1. ordered KTa₀.₅Nb₀.₅O₃ (space group P4/mmm, #123): GW (G₀W₀@PBEsol) calculated lowest direct bandgap 3.146 eV
2. Fe3 Ge6 Hf1 Mn3 (space group P2, #3), uniaxial ε_[100] = +2%, ε⊥ = 0: PBEsol net magnetic moment μ 0.76 μB per atom
3. Ti6InAlC2 (space group P4/mmm): PW91 calculated band-gap energy 0.00 eV
4. Ge2 Pb1 Si1 (space group R3m, #160), biaxial ε∥ = -3%, (112̄0) plane: PBEsol near-Fermi-level density of states (DOS, window half-width ≈ 0.2 eV) 0.131 states/eV per atom
5. willemite-II trisilicon tetranitride, at 1.5 gigapascals: HSE06@PBE calculated lowest direct bandgap 5.695 eV [lab value: Si3N4 (c (cubic), Fd-3m) at ambient pressure: band gap 4.8 eV]
6. C3 Si5 (space group C2/c, #15): PW91 hole effective mass (harmonic mean over directions) 0.419 m_0
7. Cd3 Ga2 O8 Sn1 (space group Cm, #8), biaxial ε∥ = +2.4%, (001) plane: LDA calculated band-gap energy 0.50 eV
8. SnSiO4 (space group I41md), +1.2% biaxial strain in the (001) plane: HSE06@PBE calculated lowest direct bandgap 4.289 eV
9. ordered Mg₀.₇₅Zn₀.₂₅S (space group Pm3̄m, #221): PBEsol (remark: doubtful: the gap is so narrow that the bands may be crossed or inverted) calculated lowest direct bandgap 0.298 eV
10. aluminum orthotantalate (AlTaO₄) (space group C2/m, #12), ordered P1̄ structure with 65% unlike-atom pairs: MACE-MPA-0 (machine-learned potential) enthalpy of formation -3.05 eV per atom
11. Ge3 O9 Sb2, 2D form: LDA electron effective mass m* 5.63 m_0
12. In7GaTe4Se4 (space group Pm), -2% uniaxial strain along [100]: MACE-MPA-0+D3(BJ) (machine-learned potential) V/N 31.7 A^3/atom
13. magnesium metasilicate (MgSiO₃) (space group C2/m, #12): PBEsol average of the 6 shortest interatomic distances from the Si site 1.827 Å
14. ordered Mg₀.₈Zn₀.₂O (space group R3̄m, #166): vdW-DF (remark: doubtful: it includes the strain energy of another functional's geometry) enthalpy of formation -2.64 eV per atom
15. Fe3 Ni2 (space group Fmmm, #69): PBEsol net magnetic moment μ 1.65 μB per atom [lab value: Fe0.6Ni0.4 (alloy, Fm-3m): saturation moment per atom 1.78 μB (magnetisation)]
16. β-TiPt: r2SCAN near-Fermi-level density of states (DOS, window half-width ≈ 0.2 eV) 1.327 states/eV per atom, average vF 4.049 10⁵ m/s
17. ordered Sc₀.₄In₀.₂Al₀.₄N (space group Immm, #71), under uniaxial strain of +3% in the [100] direction: r2SCAN distance from scandium to the furthest atom in its first coordination sphere 2.327 Å, mean transverse strain ε_trans -0.568 %
18. ordered AlP₀.₅As₀.₂₅Sb₀.₂₅ (space group R3m, #160): r2SCAN+D3(BJ)-ATM+SOC enthalpy of formation -0.52 eV per atom
19. zinc monoselenide (ZnSe) (space group P6₃mc, #186), constrained to the ZnS lattice: PBE B0 108 GPa [lab value: unstrained ZnSe (F-43m): bulk modulus 64.57 GPa]
20. Pb1 Si6 Sn1 (space group P4̄2m, #111): SCAN V/N 23.6 A^3/atom
21. Al1 B1 Ga1 N3 (space group Cm, #8), at 8 gigapascals: rev-vdW-DF2 V/N 9.1 A^3/atom
22. Ti2CoAuP2 (space group Pmn21): PET-OMat-S (machine-learned potential) Hill shear modulus 44.78 GPa, E_VRH 120.7 GPa
23. AgAsCl4 (space group P-1): PBE+D3(BJ) ρ_calc 3.723 g/cm³, mean nearest-neighbour distance 2.455 Å, lattice parameter a 3.368 Å, length of lattice vector b 6.583 Å, unit-cell edge length c 7.091 Å, average of the 4 shortest interatomic distances from the As site 2.445 Å
24. SnGeSi2O8 (space group Cmmm), at 10 GPa: HSE06@PBE calculated band-gap energy 5.00 eV